Simulation summary

## KVO3 (space group Pbcm, orthorhombic)
r2SCAN meta-GGA results
remark: without LO-TO splitting
highest Γ-point phonon frequency: 1001 cm⁻¹

## WTe2 (space group Pmn2_1, orthorhombic)
r2SCAN+rVV10 results
average 400–700 nm optical absorption per particle volume for a small spherical nanoparticle in water: 6.6 μm² per μm³

## Ni2BH (space group I4/mcm, tetragonal)
r2SCAN meta-GGA results
V/N: 7.0 Å^3/atom

## PtTe (space group R-3m, rhombohedral)
r2SCAN meta-GGA results
energy width of the hyperbolic regime: 0.00 eV
metric chroma (C*): 7
CIELAB lightness: 83
a* (CIE 1976 L*a*b*): -1
colour coordinate b*: 7
minimum plasma frequency over polarization directions: 5.09 eV

## Zn2In(BO3)Cl2 (space group R3, rhombohedral)
r2SCAN meta-GGA results
total magnetic moment per atom: 0.00 μ_B/atom

## ScSBr (space group P4_2/mmc, tetragonal)
r2SCAN meta-GGA results
calculated Kane energy E_P of the lowest direct interband transition: 0.00 eV

## Sc2UO6 (space group P-31m, trigonal)
r2SCAN meta-GGA results
ρ_calc: 6.26 g cm⁻³
formation energy with respect to competing phases: 64 meV/atom
cohesive energy of the solid: 6.95 eV per atom

## La2ZnSnO6 (space group P21/c)
HSE06 hybrid DFT results
calculated E_g: 4.70 eV

## Mg3(BO3)F3 (space group P63/m)
GW (G0W0 from r2SCAN) results
calculated E_g: 9.64 eV

## Ba3(AsO4)2 (space group R-3m, rhombohedral)
r2SCAN meta-GGA results
V/N: 15.8 Å^3/atom
experiment: volume 15.63 Å³/atom (diffraction)

## Nd3HfAs5 (space group P6_3/mcm, hexagonal)
r2SCAN+rVV10 results
remark: 4f moments left out
total magnetic moment per atom: 0.00 μ_B/atom

## W2KrS4 (space group P-6m2, hexagonal)
r2SCAN+rVV10 results
electron density-of-states effective mass: 1.93 m_0
electron effective mass in the lightest direction: 0.32 m_0
energy separation to the next conduction band at the CBM: 0.23 eV
m*_DOS,h: 1.44 m_0
smallest principal effective mass of holes: 1.33 m_0
hole effective mass in the heaviest direction: 1.50 m_0

## Ce3GeO8 (space group I-42m, tetragonal)
r2SCAN meta-GGA results
ε_∞: 6.42
min. optical phonon freq. (Γ point): 96 cm⁻¹
ω_max(Γ) with LO–TO splitting: 697 cm⁻¹
average frequency ω_avg of the polar lattice vibrations: 191 cm⁻¹

## Li2AuSb (space group F-43m), compare: mixture
RPBE against the same mixture results
RPBE reaction energy for formation from the competing phases: 1 meV/atom

## ordered In0.5Ga0.5Se (space group Pmn2_1, orthorhombic)
r2SCAN+rVV10 results
min. optical phonon freq. (Γ point): 43 cm⁻¹
ω_max(Γ) with LO–TO splitting: 271 cm⁻¹

## Cs2HfF6 (space group Fm-3m, cubic)
a learned potential, on a structure that the potential relaxed and DFT didn't results
MLIP-relaxed volume (no DFT relaxation): 21.14 Å^3/atom
ΔE_f with both energy and relaxation from an ML potential instead of DFT: -3.664 eV per atom
ΔE_MLIP vs. competing phases (MLIP-relaxed, not DFT-relaxed): 39 meV/atom
experiment: Cs2HfF6 (P-3m1): volume 19.65 Å³/atom (diffraction)

## Li2NiIrH6 (space group Fm-3m)
r2SCAN meta-GGA results
V/N: 7.4 Å^3/atom

## Nb2Ni7Ga5 (space group P-3m1, trigonal)
PBEsol, quasi-harmonic to first order results
mean linear thermal expansivity at 300 K calculated with the PBEsol functional: 13.0 ×10⁻⁶ K⁻¹
average linear thermal expansion coefficient from 300 to 1000 K calculated with PBEsol: 13.7 ×10⁻⁶ K⁻¹
average Grüneisen parameter at 300 K (PBEsol): 2.32
α_V B_T (300 K, PBEsol): 7.23 MPa/K

## rhombohedral SbI3 (space group R-3)
r2SCAN+D3 results
electron density-of-states effective mass: 4.378 m_0
electron effective mass in the lightest direction: 0.975 m_0
largest principal value of the conduction-band effective mass tensor: 1.463 m_0
energy separation to the next conduction band at the CBM: 0.18 eV
m*_DOS,h: 5.779 m_0
smallest principal effective mass of holes: 2.148 m_0

## Bi4O7 (space group P-1, triclinic), gap: HSE06, wavelength: 589, thickness: 500
r2SCAN+rVV10 results
calculated Kane energy E_P of the lowest direct interband transition: 0.03 eV

## Ho2CrO6 (space group C2/c)
r2SCAN meta-GGA results
ρ_calc: 7.07 g cm⁻³
formation energy with respect to competing phases: 12 meV/atom

## ZnGa2P4 (space group C2, monoclinic)
r2SCAN meta-GGA results
formation enthalpy: -0.42 eV per atom

## Cu3VTe3S (space group R3m, rhombohedral)
r2SCAN meta-GGA results
calculated E_g: 0.60 eV

## 1T-SnSe2 (space group P-3m1, trigonal)
DD-r2SCANH with spin-orbit coupling results
DD-r²SCANH E_g(min. direct) − E_g(fundamental): 0.73 eV